First-principles data

Ga2InYN4 (I-4), -3.6% equibiaxial strain in (001), other strain components zero
functional: HSE06
theoretical lowest direct bandgap: 3.104 eV

hexagonal MnCoGe (P63/mmc), +3% uniaxial strain along [11-20]
functional: GGA-PBEsol
minimum optical phonon frequency ω_min at the Γ point (imaginary modes negative): 99.51 cm-1

Pt2Nb5Ta3 (Amm2)
functional: PET-MAD-S 1.6 (machine-learned potential)
bulk elastic modulus: 157 GPa

OsAs4 (C2221)
functional: GGA-PBEsol
theoretical lowest direct bandgap: 0.591 eV

Sr3BaH6Br2 (Cm)
functional: r²SCAN
mass density: 4.112 g cm⁻³
nearest-neighbor distance averaged over all atoms: 2.613 angstrom
cell parameter a: 16.42 angstrom
lattice parameter b: 4.238 angstrom
c-axis length: 7.343 angstrom
conventional unit cell angle β: 116.5 °

Sc2O2S (P-3m1), -4.5% [0001] uniaxial strain, lateral dimensions fixed
functional: r²SCAN
nearest-neighbor distance averaged over all atoms: 2.198 angstrom
shortest Sc–X distance (X in the first shell): 2.083 angstrom
maximum first-shell Sc–neighbour separation r_max: 2.105 angstrom

Ca4Sr2TeSe5 (C2)
functional: GGA-PBEsol
static εr: 13

BiZnCsF6 (P312)
functional: PET-MAD-S 1.6 (machine-learned potential)
average volume per atom: 21 Å3/atom

Nb3B2 (P4/mbm)
functional: HISS
minimum optical phonon frequency ω_min at the Γ point (imaginary modes negative): 206.2 cm-1

MgAgAsS4 (I-4)
functional: GGA-PBEsol
average volume per atom: 22 Å3/atom

1T-HfSe2 (P-3m1), ε_biax = -0.75% in the (0001) plane
functional: LDA
theoretical lowest direct bandgap: 1.294 eV
experimental value: unstrained HfSe2 (1T, P-3m1): smallest direct gap = 2.02 eV (reflectivity)

CdLaMg4 (P4/mmm)
functional: MACE-MPA-0 (machine-learned potential)
remark: without LO-TO splitting
highest optical phonon frequency at Γ: 193 cm-1

CdIn2F4 (I4/mmm)
functional: vdW-DF-cx
E_f: -2.1 eV/atom

CdZr2Sc2 (I4/mmm)
functional: r²SCAN
c-axis resistivity–mean free path product: 41.70 10⁻¹⁶ Ω m²

NbTl2CsTe4 (I-42m)
functional: LDA
remark: doubtful
electron effective mass: 0.90 m_0

half-Heusler IrTaGe
functional: GGA-PBEsol
stiffness matrix element C44: 101.2 GPa
ν_VRH: 0.332
polycrystalline longitudinal sound velocity: 4.820 km/s
transverse sound velocity vt of the polycrystalline aggregate: 2.415 km/s
elastic-constant Debye temperature TD: 309.7 K